Computed values

[DFT-r2SCAN] Sc8As3Se4 in C2/m: volume = 21.2 Å³ per atom
[DFT-HSE06] double perovskite Na2LiAlH6: volume = 9.7 Å³ per atom
[DFT-r2SCAN] Al1 Cu1 Se4 Sn1 in I-4: volume = 25.1 Å³ per atom
[r2SCAN+rVV10] Ga1 O6 Sc3 in R-3: volume = 11.3 Å³ per atom
[DFT-r2SCAN] ZrFe3 in P3m1: volume = 14.3 Å³ per atom
[DFT-r2SCAN] zircon-type lutetium vanadate in I41/amd: volume = 12.8 Å³ per atom [observed: volume 12.80 Å³/atom (298 K, diffraction)]
[DFT-r2SCAN] clinopyroxene cobalt metagermanate: volume = 11.0 Å³ per atom [observed: volume 11.11 Å³/atom (diffraction)]
[r2SCAN+rVV10] dehydroxylated pyrophyllite (Al2Si4O11): volume = 12.8 Å³ per atom [observed: volume 13.06 Å³/atom (diffraction)]
[r2SCAN+rVV10] GaAlBi2 in I-42d: volume = 31.7 Å³ per atom
[DFT-r2SCAN] Na1 Sr2 in C2/m: volume = 50.2 Å³ per atom
[DFT-r2SCAN] Ba3 Pt8 Tl1 in R3m: volume = 20.6 Å³ per atom
[r2SCAN+rVV10] Ga3 La3 Pt8 in Pnnm: volume = 19.0 Å³ per atom
[r2SCAN+U] O29 V12 in C2/m: volume = 11.8 Å³ per atom
[DFT-r2SCAN] jeppeite (K2Ti6O13) in C2/m: volume = 12.7 Å³ per atom [observed: volume 12.73 Å³/atom (diffraction)]
[DFT-HSE06] disodium metasilicate in Cmc21: volume = 12.9 Å³ per atom [observed: volume 12.58 Å³/atom (diffraction)]
[DFT-HSE06] ordered Mg0.75Cd0.25O in Pmn21: volume = 12.8 Å³ per atom
[DFT-r2SCAN] Al16 Ba7 Mn1 O32 in P1: volume = 14.7 Å³ per atom
[r2SCAN+rVV10] Al2 Ge1 Te1 in P-3m1: volume = 27.5 Å³ per atom
[DFT-r2SCAN] Be2 Pd1 in Fddd: volume = 10.3 Å³ per atom
[DFT-r2SCAN] Sc4Ge3 in I-43d: volume = 20.1 Å³ per atom
[DFT-HSE06] orthorhombic strontium zirconium oxide in Pnma: volume = 13.8 Å³ per atom [observed: volume 13.79 Å³/atom (diffraction)]
[r2SCAN+rVV10] Cs1 N2 Nb1 in Fd-3m: volume = 21.8 Å³ per atom
[r2SCAN+rVV10] Mg2 S3 Zn1 in Cmc21: volume = 21.4 Å³ per atom
[r2SCAN+U+rVV10] CaSc2O4 in Fd-3m, no spin: volume = 13.2 Å³ per atom [observed: CaSc2O4 (Pnma): volume 12.20 Å³/atom (diffraction)]